{"compound": "orthorhombic Ga₃PAs₂", "space_group": "#25", "system": "+2% equibiaxial strain in (100)", "method": "GGA-PBEsol", "lattice constant a [Å]": 3.914, "cell length b [Å]": 12.09, "unit-cell edge length c [Å]": 5.681, "volumetric mass density [g/cm^3]": 4.817, "mean NN distance [Å]": 2.419, "d_min(P–first shell) [Å]": 2.393}
{"compound": "rhombohedral FeMn₃Co₂O₈", "space_group": "#166", "method": "PBE+U", "lattice constant a [Å]": 6.052, "unit-cell edge length c [Å]": 14.65}
{"compound": "monoclinic GaCuI₄", "space_group": "#10", "system": "under 4.5 GPa", "method": "r2SCAN+D3(BJ)", "lattice constant a [Å]": 6.256, "cell length b [Å]": 3.886, "unit-cell edge length c [Å]": 6.699, "volumetric mass density [g/cm^3]": 6.534, "mean NN distance [Å]": 2.738, "d_min(Cu–first shell) [Å]": 2.748}
{"compound": "rhombohedral Ge₇Si₃", "space_group": "#160", "system": "-3% equibiaxial strain in (0001)", "method": "GGA-PBEsol", "lattice constant a [Å]": 3.845, "unit-cell edge length c [Å]": 49.20, "volumetric mass density [g/cm^3]": 4.688, "mean NN distance [Å]": 2.381, "d_min(Si–first shell) [Å]": 2.351, "longest center-to-vertex distance in the Si coordination polyhedron [Å]": 2.404}
{"compound": "tetragonal Ru₂NbTa", "space_group": "#99", "system": "+4.5% equibiaxial strain in (110)", "method": "r²SCAN", "lattice constant a [Å]": 3.046, "unit-cell edge length c [Å]": 28.52, "volumetric mass density [g/cm^3]": 12.01, "mean NN distance [Å]": 2.652, "d_min(Ru–first shell) [Å]": 2.589, "longest center-to-vertex distance in the Ru coordination polyhedron [Å]": 3.484}
{"compound": "orthorhombic ZnCdSeS", "space_group": "#24", "method": "GGA-PBE", "lattice constant a [Å]": 5.786, "cell length b [Å]": 5.795, "unit-cell edge length c [Å]": 11.74, "volumetric mass density [g/cm^3]": 4.875, "mean NN distance [Å]": 2.456}
{"compound": "HfTiV2O8", "space_group": "Cm", "system": "+2.4% biaxial strain in the (010) plane", "method": "GGA-PBEsol", "lattice constant a [Å]": 10.80, "cell length b [Å]": 3.792, "unit-cell edge length c [Å]": 7.655, "volumetric mass density [g/cm^3]": 5.196, "mean NN distance [Å]": 1.861, "d_min(Hf–first shell) [Å]": 1.986}
{"compound": "monoclinic CrMo₅Zr₂N₈", "space_group": "#10", "method": "GGA-PBEsol", "lattice constant a [Å]": 4.955, "cell length b [Å]": 2.881, "unit-cell edge length c [Å]": 11.30, "volumetric mass density [g/cm^3]": 8.508, "mean NN distance [Å]": 2.131, "∠(a, c) of the conventional cell [deg]": 90.11}
{"compound": "HgZn2SeTe2", "space_group": "P3m1", "system": "at 2 GPa", "method": "GGA-PBEsol", "lattice constant a [Å]": 4.237, "unit-cell edge length c [Å]": 10.50, "volumetric mass density [g/cm^3]": 6.768, "mean NN distance [Å]": 2.568, "d_min(Hg–first shell) [Å]": 2.599, "longest center-to-vertex distance in the Hg coordination polyhedron [Å]": 2.735}
{"compound": "orthorhombic Co₁₁Rh", "space_group": "#25", "system": "under 20 GPa", "method": "GGA-PBEsol", "lattice constant a [Å]": 2.435, "cell length b [Å]": 11.69, "unit-cell edge length c [Å]": 4.194, "volumetric mass density [g/cm^3]": 10.45, "mean NN distance [Å]": 2.373, "d_min(Co–first shell) [Å]": 2.352}
{"compound": "monoclinic MoW₂GeSi₅", "space_group": "#8", "system": "uniaxially strained by +3% along [001]", "method": "GGA-PBE", "lattice constant a [Å]": 8.583, "cell length b [Å]": 3.220, "unit-cell edge length c [Å]": 10.04, "volumetric mass density [g/cm^3]": 8.798, "mean NN distance [Å]": 2.612, "d_min(Ge–first shell) [Å]": 2.606}
{"compound": "rhombohedral Zn₃CdMgO₅", "space_group": "#160", "system": "+1.5% equibiaxial strain in (101̄0)", "method": "GGA-PBE", "lattice constant a [Å]": 3.298, "unit-cell edge length c [Å]": 41.96, "volumetric mass density [g/cm^3]": 5.127, "mean NN distance [Å]": 2.022, "d_min(Cd–first shell) [Å]": 2.188, "longest center-to-vertex distance in the Cd coordination polyhedron [Å]": 2.249}
{"compound": "tetragonal Ni₂LaB₂C", "space_group": "#139", "experiment": "a = 3.801 Å (298 K)", "method": "GGA-PBE", "lattice constant a [Å]": 3.789, "unit-cell edge length c [Å]": 9.837, "volumetric mass density [g/cm^3]": 6.817, "mean NN distance [Å]": 1.902}
{"compound": "orthorhombic Sn₅GeSi₄", "space_group": "#44", "system": "-3% equibiaxial strain in (001)", "method": "DFT-LDA", "lattice constant a [Å]": 4.103, "cell length b [Å]": 20.39, "unit-cell edge length c [Å]": 6.128, "volumetric mass density [g/cm^3]": 5.043, "mean NN distance [Å]": 2.496, "d_min(Sn–first shell) [Å]": 2.545}
{"compound": "cubic Zn₃As₂", "space_group": "#224", "experiment": "a = 5.81 Å (diffraction); Zn3As2 (phase not stated): density 5.528 g/cm³ (298 K)", "method": "GGA-PBEsol", "lattice constant a [Å]": 5.836, "volumetric mass density [g/cm^3]": 5.781, "mean NN distance [Å]": 2.527, "d_min(As–first shell) [Å]": 2.527, "longest center-to-vertex distance in the As coordination polyhedron [Å]": 2.527}
{"compound": "LiCu3In2", "space_group": "P-3m1", "method": "GGA-PBE", "lattice constant a [Å]": 4.245, "unit-cell edge length c [Å]": 14.47, "volumetric mass density [g/cm^3]": 6.280, "mean NN distance [Å]": 2.547}